Calculated properties

Formula; Space group; System; Functional; Remark; Electron work function [eV]; lab value
HfTiSi2; -; film, in (100) orientation,, around 7 Å in thickness, indices relative to the ordered structure's axes, outermost Ti exchanged for Nb; PBEsol; -; 4.01; -
MgHg2; I4/mmm; (100) surface, 9.5 Å film; PBEsol; -; 4.04; -
CrTe; Fm-3m; (001) surface, 17.2 Å film; PBE; -; 4.10; -
NiGaS2Br2; Pmm2; sheet, 1 layer; r2SCAN; doubtful; 5.93; -
titanium disulfide (TiS2); No. 164; two-dimensional crystal, thickness of 5 layers; rVV10; -; 5.93; -
IrCoAl2; No. 225; (110) surface plane, film thickness 12.4 Å; LDA; -; 5.02; -
Co; Fm-3m; (110) surface, 8.6 Å film; PBEsol; -; 4.55; Co (fcc, Fm-3m): work function 5 eV
Cs2ZrPAs; No. 71; (010) surface plane, film thickness 10.7 Å; PBE; -; 2.83; -
WPdSi; No. 62; (001) surface plane, film thickness 11.2 Å; PBE; -; 4.60; -
CrB-type ScSi; Cmcm; (001) surface, 9.1 Å film; PBE; -; 3.77; -
niobium tetratelluride (NbTe4); No. 124; (110) surface plane, film thickness 18.4 Å; HSE06; -; 3.62; -
TiNbO4; No. 65; (010) surface plane, film thickness 13.6 Å; PBE; -; 4.42; -
iron (Fe); No. 225; (001) surface plane, film thickness 3.6 Å; PBEsol; -; 4.84; Fe (Im-3m): work function 4.67 eV ((001) face)
MoGeSi; No. 107; (110) surface plane, film thickness 9.2 Å; PBEsol; -; 4.32; -
FeCoNi; No. 107; (100) surface plane, film thickness 5.0 Å; LDA; -; 4.44; -
Ru3Co4; C2/m; (100) surface, 12.4 Å film; LDA; -; 5.19; -
LiZn; -; film, in (111) orientation,, ~11 Å thick; LDA; -; 2.94; -
nickel monosilicide (NiSi); -; film, in (001) orientation,, approximately 11 Å thick, with Pd on the outermost Ni sites; LDA; -; 4.75; -
FeGa; No. 221; (110) surface plane, film thickness 8.1 Å; LDA; -; 4.78; -
TaWN2; No. 156; (11-20) surface plane, film thickness 4.5 Å; PBEsol; -; 3.54; -
TaWC2; No. 12; (010) surface plane, film thickness 7.8 Å; PBEsol; -; 4.52; -
PbSi2Ge3; No. 156; (11-20) surface plane, film thickness 6.2 Å; PBEsol; -; 4.58; -
AgAuPdSn; Pmn21; (100) surface, 7.0 Å film; PBEsol; -; 4.76; -
VCo2Sn; No. 225; (110) surface plane, film thickness 4.3 Å; PW91; -; 4.59; -
beta-MoSi2; P6222; (0001) surface, 11.0 Å film; r2SCAN; -; 4.12; MoSi2 (I4/mmm): work function 4.5 eV
L10 PdNi; No. 123; (110) surface plane, film thickness 5.6 Å; PBEsol; -; 5.05; -
TiH2; -; (110) film, about 8 Å thick, with Lu for the outermost Ti; WC; -; 1.35; -
TiWGe2Si2; No. 22; (110) surface plane, film thickness 6.2 Å; rev-vdW-DF2; -; 4.44; -
Co3Se4; C2/m; (001) surface, 15.8 Å film; LDA; doubtful; 5.07; -
rutile-type iridium oxide; -; (110) surface plane, film thickness 9.5 Å; r2SCAN+D3(BJ); -; 5.99; -
Li3Al2; -; film, in (10-11) orientation,, ~11 Å thick ({411} of the parent cubic lattice); PBEsol; -; 3.27; -
TaNbCTe; No. 44; (100) surface plane, film thickness 9.6 Å; vdW-DF-cx; -; 4.17; -